DFT results

We ran HSE on rhombohedral P2Sn2Sr in No. 166 and found that its theoretical E_g^dir is 0.23 eV. We ran r2SCAN+rVV10 on rhombohedral BaHf4Se8 in No. 166 and found that its compression modulus is 38 GPa. We ran r²SCAN on orthorhombic FeIr2 in No. 71 and found that its volume is 14 Å3/atom. We ran r²SCAN on cubic In2OSc6 in No. 225 and found that its maximum atomic magnetic moment μ_max is 0.30 μB, its μ_0M is 0.24 T, its magnitude of the spin polarisation of the Fermi-level density of states is 74 % and its energy by which FM order is favored over the best competing order is 18 meV per magnetic atom. When the monoclinic Bi2Sr(11-2) surface in No. 11 is calculated with r2SCAN+rVV10, the surface energy σ is 0.6 J m⁻². We ran HSE on orthorhombic Cd2HgS2Se in No. 44 and found that its theoretical E_g^dir is 1.21 eV and its theoretical E_g^SOC is 1.17 eV. We ran DD-RSH-CAM with spin-orbit coupling on monoclinic GeO6Si2 in No. 5 and found that its theoretical band gap is 9.7 eV. When orthorhombic In2SnTe in No. 63 is calculated with r2SCAN+rVV10, the volume is 29 Å3/atom. We ran r²SCAN on trigonal Cu2PtSc3 in No. 164 and found that its current spin polarization P (majority minus minority) is 0.00 %, its minimum directional plasma frequency is 4.24 eV, its largest principal value of the plasma frequency tensor is 4.29 eV, its ρλ is 13.6 10⁻¹⁶ Ω m², its best-axis ρλ product is 13.5 10⁻¹⁶ Ω m² and its product of bulk resistivity and mean free path along the least favourable axis is 13.8 10⁻¹⁶ Ω m². We ran r²SCAN on the hexagonal Fe3Mo2Si(11-23) surface in No. 194 and found that its surface energy σ is 3.0 J m⁻². We ran HSE on Ba16FeGe15Si16 in R3 and found that its theoretical band gap is 0.5 eV. We ran r²SCAN on tetragonal AgBaFS in No. 129 and found that its volumetric mass density is 5.83 g/cm³, its formation energy ΔE_cp relative to the most competing phases is -31 meV atom⁻¹ and its E_coh per atom is 4.46 eV atom⁻¹. When orthorhombic Ba5I2In2 in No. 64 is calculated with r2SCAN+rVV10, the enthalpy of formation is -1.0 eV atom⁻¹. We ran r²SCAN on TmMg7 in Cmcm and found that its volumetric mass density is 2.99 g/cm³, its formation energy ΔE_cp relative to the most competing phases is 3 meV atom⁻¹ and its electronic density of states at the Fermi level N(E_F) is 0.51 per eV per atom. When CuV2O6 in P-1 is calculated with HSE, the theoretical band gap is 3.3 eV. We ran r²SCAN on tetragonal CuGeHf in No. 139 and found that its current spin polarization P (majority minus minority) is 0.00 %, its minimum directional plasma frequency is 3.90 eV, its largest principal value of the plasma frequency tensor is 4.62 eV, its ρλ is 18.2 10⁻¹⁶ Ω m², its best-axis ρλ product is 16.6 10⁻¹⁶ Ω m² and its product of bulk resistivity and mean free path along the least favourable axis is 22.5 10⁻¹⁶ Ω m². When HfTi2N2 in Immm is calculated with r²SCAN, the compression modulus is 213 GPa. We ran HSE on orthorhombic As2Cs2Ni in No. 63 and found that its theoretical band gap is 1.6 eV. When rhombohedral ordered Sr0.5Ca0.5O in No. 166 is calculated with r²SCAN, the enthalpy of formation is -3.1 eV atom⁻¹. We ran r2SCAN+rVV10 on Bi4SiSe7 in P-3m1 and found that its volumetric mass density is 7.10 g/cm³, its formation energy ΔE_cp relative to the most competing phases is 112 meV atom⁻¹ and its E_coh per atom is 3.14 eV atom⁻¹. When Zr2BS in P63/mmc is calculated with r²SCAN, the theoretical band gap is 0.0 eV. When the rhombohedral Ta5W2(0001) surface in No. 166 is calculated with r²SCAN, the surface energy σ is 3.1 J m⁻². We ran r2SCAN+rVV10 on C2Te2F6 in P21/c and found that its volume is 18 Å3/atom. Experimentally, C2Te2F6 (P21/c) has a volume of 19.47 Å³/atom (diffraction). When Cs2CoO3 in Cmce is calculated with r2SCAN+U, with faces that a learned potential relaxed and DFT didn't, the E_form of a 5 nm particle from MLFF-relaxed slabs not re-relaxed in DFT is -1.340 eV atom⁻¹. We ran LDA on monoclinic CoSbSe in No. 10 and found that its compression modulus is 121 GPa. We ran PBEsol ΔSCF, scaled to measurement on tetragonal LaMg2N4P in No. 121 and found that its est. first 4f-to-5d transition energy of Ce(III) in absorption is 2.55 eV. When monoclinic F4Hf is calculated with r²SCAN, the compression modulus is 149 GPa. When trigonal HgTe2Y3 in No. 164 is calculated with r2SCAN+rVV10, the volume is 29 Å3/atom. We ran r²SCAN on cubic Be3Co in No. 225 and found that its compression modulus is 155 GPa. When chalcopyrite AlCuS2 in No. 122 (elements: metals) is calculated with r²SCAN, the energy cost of the most favourable interchange of two atoms of different species is 1.47 eV. We ran r²SCAN on higher manganese silicide Mn4Si7 (without spin polarization) and found that its volume is 12 Å3/atom. In the lab, Mn4Si7 (P-4c2) shows a volume of 12.12 Å³/atom (diffraction). When the monoclinic AlCuSeTe(010) surface in No. 9 is calculated with r²SCAN, the ionisation energy is 5.3 eV.